Calculated properties

Crystal  Space group  Case  Theory  Remark  Result  lab value
delafossite YCuO2  R-3m  Cu-site Ge, 1/7 substitution  HSE06  -  computed largest energy gap near the Fermi level 0.960 eV; computed occupied-unoccupied gap 0.960 eV; net spin magnetic moment per cell 1 Bohr magnetons  undoped YCuO2 (phase not stated): optical gap 3.5 eV
Cu3PS4  Pmn21  I substituting for S (site 2 of 3), 6.25% I  HSE12  -  computed largest energy gap near the Fermi level 1.157 eV; computed occupied-unoccupied gap 1.157 eV; net spin magnetic moment per cell 1 Bohr magnetons; maximum spin magnetic moment on a single atom 0.233 Bohr magnetons  -
trigonal F6 Ni1 Rh1  P312  neutral H interstitial, 24-atom supercell  HSE12s  -  computed largest energy gap near the Fermi level 1.307 eV; computed occupied-unoccupied gap 0.539 eV; net spin magnetic moment per cell 8 Bohr magnetons; maximum spin magnetic moment on a single atom 1.830 Bohr magnetons  -
Cd2Hg3Zn3Te8  P-4  Al substituting for Zn (site 2 of 2), 1 in 6  HSE06  -  computed largest energy gap near the Fermi level 0.941 eV; computed occupied-unoccupied gap 0.000 eV  -
Fr4TlF5  I4  -  HISS  -  computed largest energy gap near the Fermi level 6.129 eV; computed occupied-unoccupied gap 6.129 eV  -
orthorhombic ordered PbS0.125Se0.875  Pmmm  neutral S antisite on the Se site (site 3 of 4), 32-atom supercell  revM11  -  computed largest energy gap near the Fermi level 5.583 eV; computed occupied-unoccupied gap 5.583 eV  -
trigonal ordered GaP0.625As0.375  P3m1  Ga-site Zn (site 2 of 8), 1/24 substitution  HSE06  -  computed largest energy gap near the Fermi level 1.683 eV; computed occupied-unoccupied gap 0.000 eV  -
monoclinic ordered Hg0.125Zn0.875Se0.125Te0.875  Pm  -  vdW-DF3-opt1  -  computed largest energy gap near the Fermi level 0.382 eV; computed occupied-unoccupied gap 0.382 eV  -
rhombohedral MoS2  -  Mo-site vanadium, 1/12 substitution  GFN1-xTB (tight binding)  doubtful: it relaxed to a cell whose proportions differ from the given one's by over 8%  computed largest energy gap near the Fermi level 0.656 eV; computed occupied-unoccupied gap 0.000 eV  -
Cd3ZnS3Te  P3m1  -  HSE06  -  computed largest energy gap near the Fermi level 0.621 eV; computed occupied-unoccupied gap 0.621 eV  -
α-As2Te3  C2/m  As-site Ta (6-fold site), 1/12 substitution  HSE06+D3(BJ)  doubtful  computed largest energy gap near the Fermi level 0.410 eV; computed occupied-unoccupied gap 0.410 eV  undoped As2Te3 (C2/m): band gap 1.0 eV (298 K)
CrPSe4  P-1  neutral Li interstitial, 36-atom cell  r2SCAN+rVV10  -  computed largest energy gap near the Fermi level 0.695 eV; computed occupied-unoccupied gap 0.000 eV  -
monoclinic Br4 Nb1 O1 Rb1  C2  Rb-site Sr, 1/4 substitution  HSE06+D3(BJ)  -  computed largest energy gap near the Fermi level 1.955 eV; computed occupied-unoccupied gap 0.034 eV; net spin magnetic moment per cell 1 Bohr magnetons; maximum spin magnetic moment on a single atom 0.226 Bohr magnetons  -
BeCdZn2S4  Cm  Se substituting for S (site 1 of 8), 1 in 16  PBEsol  -  computed largest energy gap near the Fermi level 1.765 eV; computed occupied-unoccupied gap 1.765 eV  -
rhombohedral Ba2BiTaO6  -  -  mTASK  -  computed largest energy gap near the Fermi level 3.538 eV; computed occupied-unoccupied gap 3.538 eV  Ba2BiTaO6 (R-3): band gap 3.2 eV (film, 40 nm, optical absorption)
tetragonal ordered BeZnS0.5Te1.5  P-4m2  Be-site Cu, 1/8 substitution  HSE06  -  computed largest energy gap near the Fermi level 2.009 eV; computed occupied-unoccupied gap 0.000 eV  -
rhombohedral BaCN2  -  C-site Al, 1/12 substitution  DD-PBE0  -  computed largest energy gap near the Fermi level 2.352 eV; net spin magnetic moment per cell 1 Bohr magnetons; maximum spin magnetic moment on a single atom 0.393 Bohr magnetons  -
trigonal Cd4 Hg2 S5 Se1  P3m1  -  r2SCAN+rVV10  -  computed largest energy gap near the Fermi level 0.271 eV; computed occupied-unoccupied gap 0.271 eV  -
triclinic ordered Mg0.125Cd0.875S0.5Se0.5  P1  Cd-site Zn (site 2 of 7), 1/14 substitution  M06-SX  -  computed largest energy gap near the Fermi level 2.126 eV; computed occupied-unoccupied gap 2.126 eV  -
tetragonal ordered Zr0.5Ti0.5PtSi  P-4m2  Si-site Ge (site 2 of 2), 1/8 substitution  DD-r2SCANH  -  computed largest energy gap near the Fermi level 1.561 eV; computed occupied-unoccupied gap 1.561 eV  -
rhombohedral ordered Ga0.875Al0.125P0.5As0.5  R3m  neutral As monovacancy (site 1 of 4), 48-atom supercell  LDA  doubtful  computed largest energy gap near the Fermi level 0.267 eV  -
triclinic O11 Sr4 Zr4  P1  -  LC-ωPBE  doubtful  computed largest energy gap near the Fermi level 6.237 eV  -
chalcopyrite CuAlS2  -  Al-site B, B doping level: 12.5%  PBEsol  -  computed largest energy gap near the Fermi level 1.883 eV; computed occupied-unoccupied gap 1.883 eV  undoped CuAlS2 (I-42d): band gap 3.46 eV
tetragonal ordered Cd0.25Hg0.75Te  P-4m2  -  HSE06  -  computed largest energy gap near the Fermi level 0.271 eV; computed occupied-unoccupied gap 0.271 eV  -